| crystal | space group | system | theory | remark | result | measured |
|---|---|---|---|---|---|---|
| Pb₃Se₄ | C2/m, No. 12 | - | PET-OMAD-S (machine-learned potential) | - | bulk modulus 30 GPa | - |
| Ca₂NCl | R3̄m, No. 166 | - | PBEsol | - | lattice constant a 3.618 Å; lattice constant c 19.61 Å; density 2.904 g/cm³; mean distance to the nearest neighbour 2.546 Å; shortest distance from Cl to its first shell of neighbours 2.924 Å; longest distance from Cl to its first shell of neighbours 2.924 Å | a = 3.666, c = 19.711 Å |
| SrCrF₆ | R3̄m, No. 166 | - | MACE-MPA-0 (machine-learned potential) | - | volume 13.7 Å³/atom | volume 12.52 Å³/atom (diffraction) |
| TiSe₂ | R3̄m, No. 166 | - | LDA | doubtful: it includes the strain energy of another functional's geometry | energy of formation -1.12 eV/atom | - |
| Mg₄Zn₃O₇ | R3m, No. 160 | - | BLYP | - | hole mass (harmonic mean over directions) 1.290 m_e; energy relative to the R-3m order with 14% unlike pairs -2.593 meV/atom | - |
| Sc₂CoRh₃Sn₂ | Fmmm, No. 69 | +3% uniaxial strain along [100] | r2SCAN+rVV10 | - | volume 16.1 Å³/atom | - |
| MgPd₄O₈ | R3̄m, No. 166 | +1.2% shear strain between [11-20] and [1-100] | MS-PBEl | doubtful: the cells may differ in a second way, such as a distortion that only some of them made, so their differences needn't come from the stated change | density of states within about 0.4 eV of the Fermi level 0.476 states/eV per atom | - |
| Ba₃Al₂In₄ | C2/m, No. 12 | - | HSE06 | - | volume 32.4 Å³/atom | - |
| In₁₂C₂P₃N | P1, No. 1 | -1.2% biaxial strain in the (001) plane | HSE03 | - | density of states within about 0.4 eV of the Fermi level 0.228 states/eV per atom | - |
| CrNi₂Ga | Pm3̄m, No. 221 | - | PBEsol | not the ground state | energy of formation -0.11 eV/atom | - |
| AuInSnTe₄ | I4̄, No. 82 | - | r²SCAN | - | mean electron mass 0.07 m_e | - |
| Ag₇Tl | Fm3̄m, No. 225 | - | SevenNet-0 (machine-learned potential) | - | shear modulus (Hill average) 13.09 GPa; Young's modulus (Hill average) 37.15 GPa; elastic constant C11 90.26 GPa; elastic constant C12 70.40 GPa; elastic constant C44 15.74 GPa; Poisson's ratio (Hill average) 0.420 | - |
| ilmenite-type NiTiO₃ | - | at 12 GPa | r2SCANh | - | largest spin moment on one atom 1.678 μB | NiTiO3 (R-3) at ambient pressure: ordered moment 2.3 μB (for Ni, neutron diffraction) |
| Hf₂Pt₆B | Fm3̄m, No. 225 | on the lattice of Ti2Pt6B | LDA | - | computed band gap 0.00 eV | - |
| AuRh₇ | Fm3̄m, No. 225 | +2.4% uniaxial strain along [110], other dimensions held | r2SCAN+rVV10 | - | density of states within about 0.2 eV of the Fermi level 1.627 states/eV per atom; energy relative to the unstrained cell 10.64 meV/atom; uniaxial stress, positive in tension 9.731 GPa | - |
| TaIr₆Ni₂ | C2/m, No. 12 | - | MACE-MPA-0 (machine-learned potential) | - | energy of formation -0.23 eV/atom | - |